Computed values

With rev-vdW-DF2, we obtain for PbFeO$_4$B (Pnma, no. 62) a lattice constant a of 6.592 Å, a lattice constant b of 5.936 Å and a lattice constant c of 8.792 Å. Experiment gives it a = 6.984, b = 5.974, c = 8.345 Å (diffraction, on the paper's own axes).